Simulation summary

crystal & space group & system & theory & remark & result & measured \\
\hline
LuSi₂TaO₈ & I4̄m2, #119 & lattice fixed to that of LaSi₂TaO₈ & PBE0@PBE & - & theoretical smallest direct gap 6.090 eV & - \\
ordered SnS₁.₅Se₀.₅ & - & freestanding sheet & HSE06@PBE & - & theoretical smallest direct gap 1.891 eV & - \\
LaSc₅Al₂O₁₂ & Cm, #8 & - & r2SCAN meta-GGA & - & mean distance from the Sc site to its 7 nearest neighbours 2.239 Å & - \\
LiMgP & P4/nmm, #129 & - & DFT (PBE) & - & hole mass (harmonic mean over directions) 0.569 m_e & - \\
Al₃P₂As & Imm2, #44 & - & PET-OMAD-S (machine-learned potential) & - & bulk modulus 78 GPa & - \\
ScBiAl2O6 & P4/mmm & - & r2SCAN meta-GGA & doubtful & hole mass (harmonic mean over directions) 1.481 m_e & - \\
ordered Ta₁.₅Nb₁.₅Br₈ & Cm, #8 & +1% (001) biaxial strain & rSCAN & doubtful: the gap is so narrow that the bands may be crossed or inverted & theoretical smallest direct gap 0.084 eV & - \\
HFeSe2 & Pnnm & +1.6% biaxial strain in the (001) plane & DFT (PBEsol) & - & lattice constant a 5.284 Å; lattice constant b 5.888 Å; lattice constant c 3.575 Å; density 6.412 g/cm³; mean distance to the nearest neighbour 1.879 Å; shortest distance from Se to its first shell of neighbours 1.714 Å & - \\
ordered Sn₀.₅Ge₀.₅Se₀.₂₅Te₀.₇₅ & - & freestanding sheet & HSE03 & doubtful: the step to a band edge, which was taken from another method's bands, may not hold here & theoretical band gap 0.47 eV & - \\
Hg₆ZnSeTe₆ & R3m, #160 & +2% uniaxial strain parallel to [0001] & DFT (PBEsol) & - & mean transverse strain -0.590 % & - \\
Zr2Pt3Se10 & P-3m1 & - & GFN1-xTB (tight binding) & doubtful: it relaxed to a cell whose proportions differ from the given one's by over 8% & density of states within about 0.4 eV of the Fermi level 0.528 states/eV per atom & - \\
BiSb₃S₆ & - & freestanding sheet & DFT-LDA & doubtful & ionization energy 6.24 eV & - \\
ordered Ba₀.₅Sr₀.₅Hf₀.₅Zr₀.₅O₃ & F4̄3m, #216 & - & HSE06 hybrid DFT & - & theoretical band gap 5.02 eV & - \\
BaSr2Nb3O9 & P-3m1 & - & r2SCAN meta-GGA & - & density of states within about 0.4 eV of the Fermi level 0.246 states/eV per atom & - \\
TiPtNi2Si4 & Pm & +1.6% biaxial strain in the (001) plane & DFT (PBE) & - & volume 14.2 Å³ per atom & - \\
ordered Al₀.₇₅Ga₀.₂₅As & P4̄3m, #215 & -1.5% (111) biaxial strain & revPBE+D3(BJ) & - & volume 21.8 Å³ per atom & - \\
TeGeO4 & Cmmm & - & SevenNet-l3i5 (machine-learned potential) & - & formation energy -1.13 eV per atom & - \\
BaCdMgTeO₆ & F4̄3m, #216 & - & r2SCAN meta-GGA & - & formation energy -1.98 eV per atom & - \\
NiSnV₂O₈ & C2/m, #12 & - & PET-OMat-S (machine-learned potential) & without LO-TO splitting & highest zone-center phonon 948 cm⁻¹ & - \\
MgZnSn2O6 & R3 & - & DFT (PBE) & - & lattice constant a 5.350 Å; lattice constant c 14.30 Å; density 5.943 g/cm³; mean distance to the nearest neighbour 2.060 Å & - \\
t-ZrO₂ & - & - & optB88-vdW & - & theoretical smallest direct gap 3.994 eV & ZrO2 (tetragonal, P42/nmc): smallest direct gap 5.87 eV (film, nanostructure, 5 nm layers in Al2O3 nanolaminate, Al2O3 absorption subtracted, optical transmission and reflection) \\
ordered In₀.₅Ga₀.₅S₀.₅Se₀.₅ & - & freestanding sheet & PBEsol+D3(BJ) & - & hole mass (harmonic mean over directions) 0.273 m_e & - \\
ordered Ca₀.₅Sr₀.₅TiO₃ & Pmm2, #25 & +2.25% [100] uniaxial strain, lateral dimensions fixed & r2SCAN meta-GGA & - & energy relative to the unstrained cell 5.706 meV/atom; uniaxial stress, positive in tension 6.643 GPa & - \\
alpha-cristobalite-like CO₂ & P4₁2₁2, #92 & (001) plane strained biaxially by -3.6%, remaining dimensions unchanged & DFT (PBEsol) & - & static dielectric constant 6.5 & unstrained CO2 (Pa-3): static permittivity 2.12 (polycrystal, 96% dense, time-domain reflectometry) \\